DFT results

Ru2Al3 in I4/mmm (biaxial ε∥ = -0.5%, (001) plane) was studied in PET-OMAD-S (machine-learned potential), where its energy relative to the unstrained cell equals 0.655 meV/atom and its mean in-plane stress, positive in tension equals -1.572 GPa.
Sc3AuO6 in P-1 was studied in GGA-PBEsol, where its formation energy equals -2.8 eV/atom.
Within PBEsol+DMFT, Ru3Pd3Al5Sn in Cmm2 is found to have a largest lasting moment of a d shell in the paramagnet of 0.010 μB, a largest instantaneous moment of a d shell of 1.370 μB and a mass enhancement of the quasiparticles of 1.050.
RhGa2O6 in Pnnm was studied in r²SCAN, where its density of states within about 0.4 eV of the Fermi level equals 0.532 states/eV per atom.
MgCd2Zn2O5 in P1 was studied in GGA-PBEsol (remark: doubtful: it relaxed to a cell whose proportions differ from the given one's by over 8%; without LO-TO splitting), where its highest zone-center phonon frequency equals 562 cm-1.
Within HSE, Zr3NbCN3 in P4/mmm is found to have a density of states within about 0.2 eV of the Fermi level of 0.291 states/eV per atom, a shear modulus (Hill average) of 173.9 GPa, a Young's modulus (Hill average) of 433.1 GPa, an elastic constant C11 of 607.2 GPa, an elastic constant C12 of 108.9 GPa and an elastic constant C13 of 124.2 GPa.
Within HSE, ScVB2O6 in R-3 is found to have a formation energy of -2.9 eV/atom.
Within r²SCAN, Fe2Ni9As in P4/mmm (pressurized to 7.5 GPa) is found to have a net magnetic moment of 1.0 μB/atom.
Within r²SCAN, Ti2TaMoGe2 in Pmc2_1 is found to have a volume of 16 Å³/atom.
Pb2Sn2AsSb3 in C2/m was studied in PET-OMAD-S (machine-learned potential), where its shear modulus (Hill average) equals 21.47 GPa, its Young's modulus (Hill average) equals 56.85 GPa, its Poisson's ratio (Hill average) equals 0.324, its longitudinal speed of sound in a polycrystal equals 3.196 km/s, its transverse speed of sound in a polycrystal equals 1.631 km/s and its elastic Debye temperature equals 179.0 K.
Within LDA (VWN), Cu2ZnGeSTe3 in Amm2 is found to have a density of states within about 0.4 eV of the Fermi level of 0.364 states/eV per atom.
Mn3As in P6_322 was studied in GGA-PBEsol (remark: not the ground state), where its density equals 7.074 g/cm³, its mean distance to the nearest neighbour equals 2.373 Å, its lattice constant a equals 5.596 Å, its lattice constant c equals 4.150 Å and its mean distance from the As site to its 6 nearest neighbours equals 2.373 Å.
Within GGA-PBEsol, Na2PbHfSe4 in P2/m (remark: doubtful) is found to have a mean electron effective mass of 0.48 m_e.
Fe3Co2Pt in P-3m1 was studied in AM05, where its calculated band gap equals 0.0 eV.
CdZn5O6 in P3m1 was studied in r²SCAN, where its calculated smallest direct gap equals 0.566 eV.
WRu3CoSi5 in P4mm was studied in r2SCAN+rVV10, where its formation energy equals -0.4 eV/atom.
Within r²SCAN, RuNi2Al3 in P-3m1 (biaxial ε∥ = -0.75%, (11-20) plane) is found to have a lattice constant a of 4.089 Å, a lattice constant c of 5.014 Å, a density of 6.804 g/cm³, a mean distance to the nearest neighbour of 2.483 Å, a shortest distance from Ni to its first shell of neighbours of 2.470 Å and a longest distance from Ni to its first shell of neighbours of 2.526 Å.
Within mBJ, Ag2HgGeTe4 in Pmn2_1 is found to have a calculated smallest direct gap of 0.194 eV.
Within r2SCAN+D3(BJ), SeTe in C2/m (+2% biaxial strain in the (001) plane, other dimensions held) is found to have a density of states within about 0.2 eV of the Fermi level of 0.301 states/eV per atom, a mean Fermi velocity of 7.604 10⁵ m/s, an energy relative to the unstrained cell of 6.978 meV/atom and a mean in-plane stress, positive in tension of 1.747 GPa.
Within WC, AgBi2F8 in C2/m is found to have a formation energy of -2.1 eV/atom.
Sc2PdCu in P4/mmm was studied in rSCAN, where its density of states within about 0.2 eV of the Fermi level equals 0.637 states/eV per atom and its mean Fermi velocity equals 5.491 10⁵ m/s.
H4CoO2Br2 in C2/m was studied in HLE16, where its net magnetic moment equals 0.3 μB/atom.
Within GGA-PBEsol, nickel metavanadate (NiV2O6) in Cmmm is found to have a density of states within about 0.4 eV of the Fermi level of 0.414 states/eV per atom, a spin polarisation near the Fermi level of 12.10 % and a largest spin moment on one atom of 0.861 μB.
wurtzite-stannite MgCu2SiS4 was studied in HSE, where its lattice constant a equals 7.561 Å, its lattice constant b equals 6.465 Å, its lattice constant c equals 6.194 Å, its density equals 3.375 g/cm³, its mean distance to the nearest neighbour equals 2.216 Å and its shortest distance from Mg to its first shell of neighbours equals 2.431 Å. In experiments on it, a = 7.563, b = 6.448, c = 6.179 Å (single crystal, single-crystal X-ray diffraction, on the paper's own axes) and the density is 3.392 g/cm³ (orthorhombic, from X-ray cell).